DFT results

compound & symmetry & system & experiment & functional & remark & computed VBM–CBM gap [eV] \\
\hline
fluorite-type platinum dialuminide & Fm-3m, #225 & - & band gap 0 eV (a metal, no gap) & MS2 & - & 0.00 \\
GaAlN2 & P3m1, #156 & +2% [11-20] uniaxial strain & - & GW (G0W0 from PBEsol) & - & 4.17 \\
Au2CuSn3 & P63/mmc & -0.75% biaxial strain in the (0001) plane & - & PBE & - & 0.00 \\
Mg4S2SeTe & P3m1, #156 & - & - & GW (G0W0 from PBE) & - & 2.60 \\
SnGe4SiN8 & C2/m, #12 & - & - & PBE & - & 1.21 \\
Cs2RbLaCl6 & Fm-3m, #225 & - & - & revPBE & - & 4.88 \\
In4O4SeS & P-6m2, #187 & +1% equibiaxial strain in (0001) & - & r²SCAN & - & 0.00 \\
In2AlP3 & I-4m2 & on the lattice of In2AlAs3 & - & revTPSS & - & 0.81 \\
InAlAsSb & Pm, #6 & in the GaAlAsSb lattice & - & PBE & - & 0.00 \\
Ta2MoCo9 & R3m, #160 & +1.6% biaxial strain in (0001), no Poisson relaxation & - & PBEsol & - & 0.00 \\
B20 RuGe & P213 & -1.5% biaxial strain in the (001) plane & unstrained RuGe (B20 cubic, P213): band gap 0.15 eV (ceramic, electrical resistivity) & LDA & doubtful: the gap is so narrow that the bands may be crossed or inverted & 0.02 \\
SnGeSiN4 & Pm & +3.6% shear strain between [010] and [001] & - & PBE & - & 1.51 \\
Zr3Si3N8 & R3, #146 & -2.4% equibiaxial strain in (0001) & - & r²SCAN & - & 2.96 \\
WMoS2Se2 & P-6m2 & +1.5% uniaxial strain along [1-100] & WMoS2Se2 (alloy, P63/mmc): optical gap 1.74 eV (nanostructure, UV-Vis absorbance) & PBE+D3(BJ) & - & 0.78 \\
ZnSnAsSb & R3m, #160 & - & - & r²SCAN+SOC & - & 0.00 \\
CoAuPb4 & I422, #97 & - & - & PBE & - & 0.00 \\
Sc2AlIn3N6 & C2/m, #12 & [100]–[010] shear strain: +1.12% & - & r²SCAN & - & 2.43 \\
GeCO4 & P4/nbm, #125 & - & - & r²SCAN & - & 0.00 \\
MgZn5O6 & P-4m2, #115 & -1.5% [100] uniaxial strain & - & PBE & - & 0.99 \\
Ta2O5 (tantala) & Cmmm, #65 & +2.4% [010] uniaxial strain & unstrained Ta2O5 (phase not stated): band gap 4.0 eV & HSE06@PBE & - & 4.06 \\
Ta3NbAl8 & P3m1, #156 & - & - & PBEsol & - & 0.00 \\
TaZr3C4 & P-6m2, #187 & - & - & PBE & - & 0.00 \\
Mg2CdSn5O8 & Pm & - & - & r²SCAN & - & 0.27 \\
CdS & P63mc & started as P63mc & CdS (sphalerite, F-43m): band gap 2.42 eV (298 K) & LDA & - & 0.84 \\
monoclinic zirconium dioxide & - & +1.5% equibiaxial strain in (001) & unstrained ZrO2 (monoclinic, P21/c): band gap 5.83 eV (direct) & PBE & - & 3.54 \\
MgGeN2 (magnesium germanium nitride) & P3m1, #156 & -2.25% equibiaxial strain in (0001) & MgGeN2 (Pna21): band gap 4.28 eV (film, optical transmittance) & GW (G0W0 from PBE) & - & 1.50 \\
Pb4Sn2Ta2O13 & Imm2, #44 & - & - & HSE06 & - & 2.46 \\
TiGeO4 & P2_1/c, #14 & in the SnGeO4 lattice & - & HSEsol & - & 2.82 \\
PbSnSTe & C2/m, #12 & +1% [010] uniaxial strain & - & PBE & doubtful: the gap is so narrow that the bands may be crossed or inverted & 0.11 \\
monoclinic silver carbonate & - & - & band gap 2.5 eV (monoclinic) & HSE06@PBE & - & 1.82 \\
rutile hafnia & - & - & HfO2 (monoclinic, P21/c): band gap 6.0 eV (approximate) & HSE06 & - & 5.75 \\
AgGaB4C4 & P2/m, #10 & - & - & PBE & - & 0.00 \\